Computed values

bismuth manganite (space group R3m) by PET-OMat-S (machine-learned potential) => cell volume per atom 13.3 Å³ per atom
Nb3Sn (space group Pm-3m) by PET-OMAD-S (machine-learned potential) => cell volume per atom 18.2 Å³ per atom; vs experiment: Nb3Sn (Pm-3n): volume = 18.42 Å³/atom (diffraction)
CoNiSi₂ (space group Pmc2₁), at 6 GPa by DFT-PBE => cell volume per atom 11.6 Å³ per atom
ordered AlP₀.₅As₀.₅ (space group R3m) by PW91 => cell volume per atom 22.1 Å³ per atom
Hf₂Ti₃CN₄ (space group R3m) by SevenNet-l3i5 (machine-learned potential) => cell volume per atom 10.6 Å³ per atom
orthorhombic lanthanum scandate, -1.2% biaxial strain in the (001) plane by MACE-MPA-0 (machine-learned potential) => cell volume per atom 13.3 Å³ per atom; vs experiment: unstrained LaScO3 (Pnma): volume = 13.31 Å³/atom (diffraction)
W₂NiPt (space group Pmm2) by DFT-r2SCAN => cell volume per atom 14.3 Å³ per atom
NbRh3 (space group Pm-3m) by DFT-PBEsol => cell volume per atom 14.2 Å³ per atom; vs experiment: volume = 14.34 Å³/atom (diffraction)
Ni₃PtSi₄ (space group Pm) by DFT-r2SCAN => cell volume per atom 12.7 Å³ per atom
collapsed tetragonal LaFe₂As₂ (space group I4/mmm) by MACE-MPA-0 (machine-learned potential) => cell volume per atom 17.4 Å³ per atom
LaScSi2O7 (space group C2), at 4 GPa by DFT-PBE => cell volume per atom 12.7 Å³ per atom
W₂Mo₅ (space group C2/m) by EAM (force field) => cell volume per atom 15.8 Å³ per atom
ordered GeSe₀.₅Te₀.₅ (space group P4/mmm), at 0.5 GPa by DFT (LDA) => cell volume per atom 23.1 Å³ per atom
HfZrN (space group Pm), -0.75% biaxial strain in the (001) plane by PET-OMat-S (machine-learned potential) => cell volume per atom 15.8 Å³ per atom
SiIn (space group Fm3̄m) by DFT-PBE => cell volume per atom 22.4 Å³ per atom
FePdNi (space group Imm2), -2% uniaxial strain along [010] by MACE-MPA-0 (machine-learned potential) => cell volume per atom 13.0 Å³ per atom
HfZrTiN₃ (space group Imm2), -0.75% uniaxial strain along [100] by SevenNet-l3i5 (machine-learned potential) => cell volume per atom 11.2 Å³ per atom
HfGe2TiO8 (space group C2/m), +2% biaxial strain in the (010) plane by PET-OMat-S (machine-learned potential) => cell volume per atom 11.1 Å³ per atom
Sb2Te3 (space group Pnma), +2.4% uniaxial strain along [001] by PBE+D3(BJ) => cell volume per atom 31.8 Å³ per atom; vs experiment: unstrained Sb2Te3 (R-3m): volume = 31.97 Å³/atom (302 K, diffraction)
ScYAl₂O₆ (space group P3̄m1), at 2.5 GPa by MACE-MPA-0 (machine-learned potential) => cell volume per atom 11.2 Å³ per atom
ordered Hf₀.₂₅Zr₀.₇₅Si₀.₇₅Ge₀.₂₅ (space group Pm) by DFT-PBE => cell volume per atom 17.9 Å³ per atom
CrMoN2 (space group Cm), +1.2% biaxial strain in the (100) plane by SevenNet-l3i5 (machine-learned potential) => cell volume per atom 9.4 Å³ per atom
ordered Cd₀.₂₅Zn₀.₇₅S₀.₅Se₀.₅ (space group Cmm2), +1.6% biaxial strain in the (100) plane by DFT-PBEsol => cell volume per atom 22.5 Å³ per atom
ScCu₂AlO₄ (space group C2/m), +1% biaxial strain in the (001) plane by SevenNet-l3i5 (machine-learned potential) => cell volume per atom 11.8 Å³ per atom
Cu₂SnAg (space group P6̄m2) by DFT-PBE => cell volume per atom 18.4 Å³ per atom
Hg₂AuBi (space group F4̄3m) by PET-OMat-S (machine-learned potential) => cell volume per atom 24.6 Å³ per atom
ordered Cd₀.₇₅Hg₀.₂₅S₀.₅Se₀.₅ (space group Pmm2), -0.75% biaxial strain in the (100) plane by Stillinger-Weber (force field) => cell volume per atom 26.1 Å³ per atom
ordered Ta₁.₅Nb₁.₅Si₂ (space group Amm2) by PET-OMat-S (machine-learned potential) => cell volume per atom 16.0 Å³ per atom
Cr₂Ga₂GeO₈ (space group C2/m) by PBE+U => cell volume per atom 11.7 Å³ per atom
Li₄AgCl₅ (space group R3̄m) by DFT-PBE => cell volume per atom 18.1 Å³ per atom
BaZrO2 (space group R3m) by DFT-PBE => cell volume per atom 21.0 Å³ per atom
ordered Sb₂Se₀.₇₅Te₀.₂₅ (space group P3m1) by DFT-PBE => cell volume per atom 29.9 Å³ per atom